NiHgGe4 (P4/mmm), at 6 GPa
functional: DFT-PBEsol
volume per atom: 18.2 A^3/atom

yttrium tantalate (YTaO4) (P-4m2)
functional: MACE-MPA-0 (machine-learned potential)
volume per atom: 11.7 A^3/atom
measured: YTaO4 (P2/c): volume 12.22 Å³/atom (diffraction)

Ti3CrCN3 (Cm)
functional: CHGNet 0.3.0 (machine-learned potential)
volume per atom: 9.4 A^3/atom

ordered Sn0.125Si0.875C (P3m1), -2% uniaxial strain along [0001]
functional: GFN1-xTB (tight binding)
volume per atom: 11.4 A^3/atom

H2MnFeO4 (Pmc2_1), at 2 GPa
functional: DFT (r2SCAN)
volume per atom: 8.3 A^3/atom

Fe3Co4Mn5 (Pmmm)
functional: DFT-PBE
remark: doubtful
volume per atom: 10.9 A^3/atom

Cu2CaGe2 (I4/mmm)
functional: AM05
volume per atom: 16.9 A^3/atom

CuCo (P-6m2), +1.6% uniaxial strain along [11-20]
functional: PET-OMat-S (machine-learned potential)
volume per atom: 11.4 A^3/atom

Ga2InBP4 (P3m1)
functional: GFN1-xTB (tight binding)
volume per atom: 20.6 A^3/atom

Ga5Al2SbAs6 (R3m), at 4 GPa
functional: DFT-PBEsol
volume per atom: 22.4 A^3/atom

B2 AgMg, +1.5% biaxial strain in the (001) plane
functional: DFT-PBE
volume per atom: 18.7 A^3/atom
measured: unstrained AgMg (Pm-3m): volume 18.16 Å³/atom (diffraction)

aluminum niobate (AlNbO4) (P-4m2), at 10 GPa
functional: PET-OMAD-S (machine-learned potential)
volume per atom: 9.3 A^3/atom